At the r2SCAN+rVV10 level, PdPtBi4 (space group P21/c, #14) shows a volume per atom of 25.5 Å³/atom.
According to r2SCAN, Mg5Ga2Sn2 (space group Cmce, #64) has a volume per atom of 21.9 Å³/atom.
According to r2SCAN, La3Ga4AmO12 (space group Pm, #6) has a volume per atom of 11.8 Å³/atom.
According to r2SCAN, Nb2C (space group Pbcn, #60) has a volume per atom of 14.0 Å³/atom.
At the r2SCAN+rVV10 level, C16H13NO3S2 (space group P21, #4) shows a volume per atom of 9.9 Å³/atom.
According to r2SCAN+rVV10, C5H8Cl8N6O4P6 (space group P-1, #2) has a volume per atom of 15.0 Å³/atom. Experimentally, it has a volume of 15.34 Å³/atom (120 K, diffraction).
According to r2SCAN, Ca2RhAg (space group P4/mmm, #123) has a volume per atom of 22.2 Å³/atom.
At the r2SCAN level, Pd2CuZn3 (space group P4/mmm, #123) shows a volume per atom of 13.4 Å³/atom.
According to r2SCAN+rVV10, CdInGaTe2Se2 (space group C2) has a volume per atom of 30.7 Å³/atom.
According to r2SCAN+rVV10, AgAm2Cl8 (space group C2/m) has a volume per atom of 23.6 Å³/atom.
According to r2SCAN, Sc8SiTe4Se3 (space group R-3m, #166) has a volume per atom of 22.9 Å³/atom.
According to r2SCAN, cubic perovskite RbPbF3 (space group Pm-3m, #221) has a volume per atom of 22.1 Å³/atom.
At the r2SCAN+rVV10 level, Ti4GeTe8 (space group R3m) shows a volume per atom of 27.5 Å³/atom.
According to r2SCAN+rVV10, C8H15B9O2Ru (space group P21, #4) has a volume per atom of 9.2 Å³/atom.
According to r2SCAN, BaGeSi (space group P213, #198) has a volume per atom of 26.7 Å³/atom.
According to r2SCAN+rVV10, K2Zn2SbAs (space group P-6m2, #187) has a volume per atom of 28.2 Å³/atom.
At the r2SCAN level, Ca3Pd2In3 (space group P-62m, #189) shows a volume per atom of 24.4 Å³/atom.
At the r2SCAN+U+rVV10 level, K3Ag2FeCl9 (space group C2/m, #12) shows a volume per atom of 25.0 Å³/atom.
At the r2SCAN+rVV10 level, K7Fe4Te8 (space group Cc, #9) shows a volume per atom of 33.5 Å³/atom.
At the r2SCAN+U level, Ra2Cu2VF12 (space group P-1, #2) shows a volume per atom of 14.1 Å³/atom.
At the r2SCAN level, Co7Ir3 (space group Amm2, #38) shows a volume per atom of 12.1 Å³/atom.
At the r2SCAN level, Y8ZnIn3 (space group P63mc, #186) shows a volume per atom of 27.9 Å³/atom.
At the r2SCAN+rVV10 level, In4GaS6 (space group Cc) shows a volume per atom of 25.3 Å³/atom.
According to r2SCAN+rVV10, NaB3H8 (space group Pmmn, #59) has a volume per atom of 8.4 Å³/atom. As measured, NaB3H8 (Pmn21) has a volume of 8.70 Å³/atom (173 K, diffraction).